Q: What does phonons alone in r2SCAN, at 300 K give for LaNi2AsN [Cmcm]?
A: The electron MFP at 300 K (r²SCAN, incl. SOC correction if any) is 4.3 nm and the resistivity due to electron-phonon scattering at 300 K is 38.25 micro-ohm cm.
Experimentally, LaNi2AsN (Cmcm) has a resistivity of 350 μΩ cm (polycrystal, 295 K, DC resistivity).

Q: What does the Boltzmann equation for a metal (on r2SCAN's electron-phonon coupling, with PBEsol's spin-orbit correction) give for tetragonal WRh6Sn [P4/mmm, No. 123]?
A: The electron MFP at 300 K (r²SCAN, incl. SOC correction if any) is 6.9 nm, the intrinsic (phonon-limited) resistivity ρ_e-ph at T = 300 K (r²SCAN plus SOC correction, if any) is 19.55 micro-ohm cm, the line resistivity at 8 nm linewidth and 300 K (square cross-section, r2SCAN with any spin-orbit coupling correction) is 31.1 micro-ohm cm, the r2SCAN Drude scattering time τ of electrons at 300 K, including any SOC correction is 13.5 fs, the resistivity anisotropy ρ_max/ρ_min is 1.44 and the phonon-limited electrical resistivity at 300 K in the lowest-resistivity direction is 17.56 micro-ohm cm.

Task: estimate the the Boltzmann equation for a metal (on r2SCAN's electron-phonon coupling, with PBEsol's spin-orbit correction) result for LiPd8Sb2 [Immm].
Answer: electron MFP at 300 K (r²SCAN, incl. SOC correction if any) 15.4 nm, resistivity due to electron-phonon scattering at 300 K 11.66 micro-ohm cm, line resistivity at 8 nm linewidth and 300 K (square cross-section, r2SCAN with any spin-orbit coupling correction) 21.8 micro-ohm cm, r2SCAN Drude scattering time τ of electrons at 300 K, including any SOC correction 22.4 fs, resistivity along the most resistive direction divided by that along the least resistive (r²SCAN, any spin-orbit correction included) 1.79 and electrical resistivity due to phonon scattering at 300 K in the direction of highest conductivity (r²SCAN plus any spin-orbit coupling correction) 9.07 micro-ohm cm

Q: What does the Boltzmann equation for a metal (on r2SCAN's electron-phonon coupling, with PBEsol's spin-orbit correction) give for tetragonal W2Tc3Al [P4/mmm, No. 123]?
A: The electron MFP at 300 K (r²SCAN, incl. SOC correction if any) is 15.3 nm, the resistivity due to electron-phonon scattering at 300 K is 21.56 micro-ohm cm, the line resistivity at 8 nm linewidth and 300 K (square cross-section, r2SCAN with any spin-orbit coupling correction) is 29.3 micro-ohm cm, the r2SCAN Drude scattering time τ of electrons at 300 K, including any SOC correction is 16.3 fs, the resistivity along the most resistive direction divided by that along the least resistive (r²SCAN, any spin-orbit correction included) is 10.30 and the electrical resistivity due to phonon scattering at 300 K in the direction of highest conductivity (r²SCAN plus any spin-orbit coupling correction) is 15.07 micro-ohm cm.

Q: What does the Boltzmann equation for a metal (on r2SCAN's electron-phonon coupling, with PBEsol's spin-orbit correction) give for orthorhombic Mg6Ag5Tl [Cmmm, No. 65]?
A: The electron MFP at 300 K (r²SCAN, incl. SOC correction if any) is 16.8 nm, the intrinsic (phonon-limited) resistivity ρ_e-ph at T = 300 K (r²SCAN plus SOC correction, if any) is 8.07 micro-ohm cm, the line resistivity at 8 nm linewidth and 300 K (square cross-section, r2SCAN with any spin-orbit coupling correction) is 18.2 micro-ohm cm, the Drude relaxation time at 300 K is 14.3 fs, the resistivity along the most resistive direction divided by that along the least resistive (r²SCAN, any spin-orbit correction included) is 1.35 and the electrical resistivity due to phonon scattering at 300 K in the direction of highest conductivity (r²SCAN plus any spin-orbit coupling correction) is 6.99 micro-ohm cm.

Q: What does phonons alone in r2SCAN, at 300 K give for cubic MoZn7 [Fm-3m, No. 225]?
A: The electron MFP at 300 K (r²SCAN, incl. SOC correction if any) is 11.1 nm and the intrinsic (phonon-limited) resistivity ρ_e-ph at T = 300 K (r²SCAN plus SOC correction, if any) is 17.24 micro-ohm cm.

Q: What does phonons alone in r2SCAN, at 300 K give for orthorhombic TmNiGe [Pnma, No. 62]?
A: The electron MFP at 300 K (r²SCAN, incl. SOC correction if any) is 5.5 nm and the resistivity due to electron-phonon scattering at 300 K is 34.37 micro-ohm cm.

Task: estimate the phonons alone in r2SCAN, at 300 K result for cubic Sc4Rh7Ge6 [Im-3m, No. 229].
Answer: electron MFP at 300 K (r²SCAN, incl. SOC correction if any) 5.5 nm and resistivity due to electron-phonon scattering at 300 K 42.02 micro-ohm cm

Task: estimate the the Boltzmann equation for a metal (on r2SCAN's electron-phonon coupling, with PBEsol's spin-orbit correction) result for rhombohedral ordered K0.75Li0.25Au2 [R3m, No. 160].
Answer: electron MFP at 300 K (r²SCAN, incl. SOC correction if any) 6.5 nm, intrinsic (phonon-limited) resistivity ρ_e-ph at T = 300 K (r²SCAN plus SOC correction, if any) 31.93 micro-ohm cm, Drude relaxation time at 300 K 7.46 fs, resistivity along the most resistive direction divided by that along the least resistive (r²SCAN, any spin-orbit correction included) 1.21 and electrical resistivity due to phonon scattering at 300 K in the direction of highest conductivity (r²SCAN plus any spin-orbit coupling correction) 30.07 micro-ohm cm

Q: What does the Boltzmann equation for a metal (on r2SCAN's electron-phonon coupling, with PBEsol's spin-orbit correction) give for cubic PaC [Fm-3m, No. 225]?
A: The electron MFP at 300 K (r²SCAN, incl. SOC correction if any) is 4.1 nm, the resistivity due to electron-phonon scattering at 300 K is 22.70 micro-ohm cm, the line resistivity at 8 nm linewidth and 300 K (square cross-section, r2SCAN with any spin-orbit coupling correction) is 30.7 micro-ohm cm, the r2SCAN Drude scattering time τ of electrons at 300 K, including any SOC correction is 7.3 fs, the resistivity along the most resistive direction divided by that along the least resistive (r²SCAN, any spin-orbit correction included) is 1.00 and the electrical resistivity due to phonon scattering at 300 K in the direction of highest conductivity (r²SCAN plus any spin-orbit coupling correction) is 22.70 micro-ohm cm.

Q: What does phonons alone in r2SCAN, at 300 K give for hexagonal Ti6AlSi [P-6m2, No. 187]?
A: The electron MFP at 300 K (r²SCAN, incl. SOC correction if any) is 2.7 nm and the resistivity due to electron-phonon scattering at 300 K is 91.27 micro-ohm cm.

Q: What does phonons alone in r2SCAN, at 300 K give for LiMg3Zn [Cmcm]?
A: The electron MFP at 300 K (r²SCAN, incl. SOC correction if any) is 23.3 nm and the intrinsic (phonon-limited) resistivity ρ_e-ph at T = 300 K (r²SCAN plus SOC correction, if any) is 6.83 micro-ohm cm.

Q: What does phonons alone in r2SCAN, at 300 K give for orthorhombic La3AsS2 [Immm, No. 71]?
A: The electron MFP at 300 K (r²SCAN, incl. SOC correction if any) is 9.0 nm and the resistivity due to electron-phonon scattering at 300 K is 18.07 micro-ohm cm.

Task: estimate the phonons alone in r2SCAN, at 300 K result for monoclinic MgNiSi2 [P21/m, No. 11].
Answer: electron MFP at 300 K (r²SCAN, incl. SOC correction if any) 11.5 nm and resistivity due to electron-phonon scattering at 300 K 12.60 micro-ohm cm

Task: estimate the the Boltzmann equation for a metal (on r2SCAN's electron-phonon coupling, with PBEsol's spin-orbit correction) result for rocksalt ScSb [Fm-3m, No. 225].
Answer: electron MFP at 300 K (r²SCAN, incl. SOC correction if any) 28.2 nm, intrinsic (phonon-limited) resistivity ρ_e-ph at T = 300 K (r²SCAN plus SOC correction, if any) 17.90 micro-ohm cm, line resistivity at 8 nm linewidth and 300 K (square cross-section, r2SCAN with any spin-orbit coupling correction) 65.5 micro-ohm cm, Drude relaxation time at 300 K 41.0 fs, resistivity along the most resistive direction divided by that along the least resistive (r²SCAN, any spin-orbit correction included) 1.00 and electrical resistivity due to phonon scattering at 300 K in the direction of highest conductivity (r²SCAN plus any spin-orbit coupling correction) 17.90 micro-ohm cm

Q: What does phonons alone in r2SCAN, at 300 K give for hexagonal GaZr3N2 [P63/mmc, No. 194]?
A: The electron MFP at 300 K (r²SCAN, incl. SOC correction if any) is 3.3 nm and the resistivity due to electron-phonon scattering at 300 K is 67.67 micro-ohm cm.

Q: What does phonons alone in r2SCAN, at 300 K give for EuGe2-type CaSi2?
A: The electron MFP at 300 K (r²SCAN, incl. SOC correction if any) is 19.0 nm and the intrinsic (phonon-limited) resistivity ρ_e-ph at T = 300 K (r²SCAN plus SOC correction, if any) is 23.41 micro-ohm cm.

Task: estimate the the Boltzmann equation for a metal (on r2SCAN's electron-phonon coupling, with PBEsol's spin-orbit correction) result for TaMo [Pm-3m].
Answer: electron MFP at 300 K (r²SCAN, incl. SOC correction if any) 16.6 nm, intrinsic (phonon-limited) resistivity ρ_e-ph at T = 300 K (r²SCAN plus SOC correction, if any) 4.53 micro-ohm cm, line resistivity at 8 nm linewidth and 300 K (square cross-section, r2SCAN with any spin-orbit coupling correction) 14.2 micro-ohm cm, Drude relaxation time at 300 K 17.4 fs, resistivity along the most resistive direction divided by that along the least resistive (r²SCAN, any spin-orbit correction included) 1.00 and electrical resistivity due to phonon scattering at 300 K in the direction of highest conductivity (r²SCAN plus any spin-orbit coupling correction) 4.53 micro-ohm cm

Task: estimate the the Boltzmann equation for a metal (on r2SCAN's electron-phonon coupling, with PBEsol's spin-orbit correction) result for Ba2PtCu [R3m].
Answer: electron MFP at 300 K (r²SCAN, incl. SOC correction if any) 6.3 nm, resistivity due to electron-phonon scattering at 300 K 36.28 micro-ohm cm, line resistivity at 8 nm linewidth and 300 K (square cross-section, r2SCAN with any spin-orbit coupling correction) 51.5 micro-ohm cm, r2SCAN Drude scattering time τ of electrons at 300 K, including any SOC correction 13.4 fs, resistivity along the most resistive direction divided by that along the least resistive (r²SCAN, any spin-orbit correction included) 1.12 and electrical resistivity due to phonon scattering at 300 K in the direction of highest conductivity (r²SCAN plus any spin-orbit coupling correction) 35.00 micro-ohm cm

Q: What does phonons alone in r2SCAN, at 300 K give for tetragonal Ni4BeZn3 [P4/mmm, No. 123]?
A: The electron MFP at 300 K (r²SCAN, incl. SOC correction if any) is 25.1 nm and the resistivity due to electron-phonon scattering at 300 K is 4.59 micro-ohm cm.

Task: estimate the phonons alone in r2SCAN, at 300 K result for trigonal CaGaGe [P3m1, No. 156].
Answer: electron MFP at 300 K (r²SCAN, incl. SOC correction if any) 2.8 nm and intrinsic (phonon-limited) resistivity ρ_e-ph at T = 300 K (r²SCAN plus SOC correction, if any) 82.02 micro-ohm cm

Task: estimate the phonons alone in r2SCAN, at 300 K result for monoclinic Y3Zr2N4 [C2/m, No. 12].
Answer: electron MFP at 300 K (r²SCAN, incl. SOC correction if any) 5.8 nm and resistivity due to electron-phonon scattering at 300 K 57.79 micro-ohm cm

Task: estimate the the Boltzmann equation for a metal (on r2SCAN's electron-phonon coupling, with PBEsol's spin-orbit correction) result for hexagonal Zr5GaSb3 [P63/mcm, No. 193].
Answer: electron MFP at 300 K (r²SCAN, incl. SOC correction if any) 7.7 nm, intrinsic (phonon-limited) resistivity ρ_e-ph at T = 300 K (r²SCAN plus SOC correction, if any) 61.11 micro-ohm cm, line resistivity at 8 nm linewidth and 300 K (square cross-section, r2SCAN with any spin-orbit coupling correction) 89.3 micro-ohm cm, Drude relaxation time at 300 K 19.4 fs, resistivity along the most resistive direction divided by that along the least resistive (r²SCAN, any spin-orbit correction included) 1.22 and electrical resistivity due to phonon scattering at 300 K in the direction of highest conductivity (r²SCAN plus any spin-orbit coupling correction) 53.69 micro-ohm cm

Q: What does phonons alone in r2SCAN, at 300 K give for tetragonal NbNi2Al5 [I4/mmm, No. 139]?
A: The electron MFP at 300 K (r²SCAN, incl. SOC correction if any) is 11.4 nm and the intrinsic (phonon-limited) resistivity ρ_e-ph at T = 300 K (r²SCAN plus SOC correction, if any) is 16.68 micro-ohm cm.